Simulation summary

dhcp aluminum, +3% biaxial strain in the (0001) plane / CHGNet 0.3.0 (machine-learned potential) / lowest Γ-point phonon frequency excluding acoustic modes (imaginary reported as negative): 47.68 cm-1
La2PbHfO6 (R-3), at 6 GPa / PBEsol / average volume per atom: 15.0 Å3/atom
SnGeSe2 (R-3m), +1.5% uniaxial strain along [1-100] / PBE / c lattice constant: 20.26 Å / theoretical density: 5.715 g/cm^3 / mean nearest-neighbor separation: 2.902 Å / shortest Sn nearest-neighbour distance: 3.005 Å / longest center-to-vertex distance in the Sn coordination polyhedron: 3.015 Å / strain averaged over the two transverse directions: -0.405 %
Li<sub>2</sub>NbPO<sub>6</sub> (R3) / SevenNet-0 (machine-learned potential) (remark: without LO-TO splitting) / ω<sub>max</sub>(Γ): 760 cm-1
L12 TaIr<sub>3</sub> (Pm-3m) / CHGNet 0.3.0 (machine-learned potential) / average volume per atom: 15.1 Å3/atom; vs measured: volume = 14.70 Å³/atom (diffraction)
ScInN2 (R-3m), +2% biaxial strain in the (0001) plane, other dimensions held / PBEsol / E<sub>strain</sub>: 13.91 meV atom⁻¹ / average in-plane stress (tensile positive): 8.999 GPa
ReSSe, sheet / PBEsol (remark: without LO-TO splitting) / ω<sub>max</sub>(Γ): 376 cm-1
Pd3Li3Al2 (Pmm2) / PBE / density of states within about 0.2 eV of the Fermi energy: 0.403 states/eV per atom
Sr<sub>2</sub>H<sub>2</sub>ClBr (P4mm) / PBEsol / reciprocal of the direction-averaged inverse hole effective mass: 0.793 mₑ / G<sub>H</sub>: 23.19 GPa / polycrystalline Young's modulus (Hill): 58.45 GPa / elastic stiffness c11: 79.03 GPa / elastic stiffness c12: 23.36 GPa
Ti<sub>2</sub>IrNiSi<sub>2</sub> (P2<sub>1</sub>/m) / PBE / Ir-site bond length averaged over the 4 nearest neighbours: 2.432 Å
GaAl<sub>3</sub>Sb<sub>4</sub> (Pmm2), at 4 GPa / PBEsol (remark: doubtful: the k-mesh, or the interpolation on it, may be too coarse) / density of states within about 0.2 eV of the Fermi energy: 0.478 states/eV per atom
Al4As3Sb (Pmm2) / PBEsol / E<sub>form</sub>: -0.33 eV atom⁻¹
Sn<sub>4</sub>SSe<sub>3</sub> (Pm) / HSE06 / theoretical band-gap energy: 1.11 eV; vs measured: Sn4SSe3 (alloy, Pnma): band gap = 0.94 eV (300 K)
TiZn<sub>2</sub> (Fd-3m), started as Fd-3m / PET-OMat-S (machine-learned potential) / E<sub>form</sub>: -0.20 eV atom⁻¹
CoPd (P4/mmm), spins ferromagnetic / r²SCAN / E<sub>form</sub>: 0.04 eV atom⁻¹
Mg<sub>4</sub>GeSiO<sub>8</sub> (P3m1) / HSEsol / theoretical band-gap energy: 5.82 eV
In3NP2 (P3m1) / PBE / lowest Γ-point phonon frequency excluding acoustic modes (imaginary reported as negative): 43.79 cm-1
SnOS (P-4m2), on the lattice of ZrOS / PBE+D3(BJ) / mean nearest-neighbor separation: 2.223 Å / Sn-site bond length averaged over the 4 nearest neighbours: 2.223 Å
BaSrO<sub>2</sub> (R-3m), -1.2% biaxial strain in the (11-20) plane / PBEsol / c lattice constant: 18.30 Å / theoretical density: 5.729 g/cm^3 / mean nearest-neighbor separation: 2.602 Å / shortest Ba nearest-neighbour distance: 2.695 Å / longest center-to-vertex distance in the Ba coordination polyhedron: 2.715 Å / out-of-plane strain normal to (11-20): 0.931 %
CdSn<sub>3</sub>O<sub>4</sub> (P4mm) / r²SCAN+rVV10 / theoretical band-gap energy: 0.47 eV
MgCu<sub>2</sub>ZrO<sub>4</sub> (P-6m2) / rigid-ion Morse (force field) (remark: without LO-TO splitting) / ω<sub>max</sub>(Γ): 876 cm-1
MnP-type palladium monosilicide / PBE / theoretical density: 7.422 g/cm^3 / mean nearest-neighbor separation: 2.457 Å / lattice parameter along the a axis: 5.618 Å / b lattice parameter: 3.459 Å / c lattice constant: 6.194 Å / Pd-site bond length averaged over the 6 nearest neighbours: 2.530 Å; vs measured: density = 7.693 g/cm³ (MnP type, X-ray density), a = 5.599, b = 3.381, c = 6.133 Å (diffraction, on the paper's own axes)
CsNaF2 (R-3m), +1% biaxial strain in the (0001) plane / PBE (remark: without LO-TO splitting) / ω<sub>max</sub>(Γ): 250 cm-1
Hf3ZrS5Se3 (Cm) / rev-vdW-DF2 (remark: doubtful: it includes the strain energy of another functional's geometry) / E<sub>form</sub>: -1.64 eV atom⁻¹
Y2InN3 (Immm) / PBE / average volume per atom: 14.2 Å3/atom
AgIn<sub>2</sub>N (P4/mmm), on the lattice of AgLi2N / PBE / density of states at the Fermi energy: 0.415 states/eV per atom / mean Fermi speed: 6.064 10⁵ m/s
La<sub>4</sub>NiOS<sub>6</sub> (P6<sub>3</sub>mc) / PBE / theoretical density: 5.186 g/cm^3 / mean nearest-neighbor separation: 2.517 Å / lattice parameter along the a axis: 9.458 Å / c lattice constant: 6.800 Å / Ni-site bond length averaged over the 3 nearest neighbours: 2.460 Å
GaAlBN<sub>3</sub> (P3m1) / WC / reciprocal of the direction-averaged inverse hole effective mass: 0.660 mₑ
Li<sub>3</sub>Ge (Fm-3m) / PET-OMAD-S (machine-learned potential) / compression modulus: 34 GPa
Si<sub>4</sub>C<sub>3</sub>Ge (P3m1) / rev-vdW-DF2 / E<sub>form</sub>: 0.03 eV atom⁻¹
Ti2ZrTaSi4 (Pm) / PBE / Ta-site bond length averaged over the 7 nearest neighbours: 2.711 Å
Ti2AgIn (P4mm) / PBEsol / theoretical band-gap energy: 0.00 eV